Computed values

Crystal & Space group & Case & Theory & Remark & Highest zone-center phonon frequency [cm-1] & experiment \\
\hline
CuCd2InSe4 & Cm & +2% biaxial strain parallel to (010) & SevenNet-0 (machine-learned potential) & without LO-TO splitting & 180 & - \\
Ca2Zn2SeS3 & C2 & - & GGA-PBEsol & without LO-TO splitting & 334 & - \\
GeBi2Te4 & R-3m & -1.2% uniaxial strain along [1-100] & r²SCAN+rVV10 & without LO-TO splitting & 155 & unstrained GeBi2Te4 (R-3m): highest zone-centre phonon = 159.8 cm⁻¹ (single crystal, 4 K, Raman scattering) \\
BaLa2SnO6 & R3 & uniaxial [0001] strain of -1.5% & r²SCAN & without LO-TO splitting & 571 & - \\
MgPb3S4 & C2/m & - & r²SCAN & without LO-TO splitting & 261 & - \\
KAuO2 & C2/m & - & GGA-PBEsol & without LO-TO splitting & 585 & - \\
GaAlN2 & R3m & - & HSE & without LO-TO splitting & 809 & - \\
KMgSb & P63/mmc & - & GGA-PBEsol & without LO-TO splitting & 273 & - \\
Ba2SrLa3Ca6 & I4mm & +1.5% biaxial strain parallel to (110) & r²SCAN & without LO-TO splitting & 151 & - \\
In5P3As2 & C2 & - & GGA-PBEsol & without LO-TO splitting & 326 & - \\
WPtAl & P4/nmm & - & PET-OMat-S (machine-learned potential) & without LO-TO splitting & 301 & - \\
RbAuSe2O8 & P-1 & - & GGA-PBEsol & without LO-TO splitting & 943 & - \\
α-B & R-3m & at 10 GPa & PET-OMAD-S (machine-learned potential) & without LO-TO splitting & 1203 & - \\
Cd8S6SeTe & R3m & - & GGA-PBEsol & without LO-TO splitting & 291 & - \\
TaMo8 & I4/mmm & at 3 GPa & GGA-PBEsol & without LO-TO splitting & 279 & - \\
WZrS2Se2 & P3m1 & (0001) in-plane biaxial strain of +1.6%, no out-of-plane cell relaxation & rVV10 & without LO-TO splitting & 357 & - \\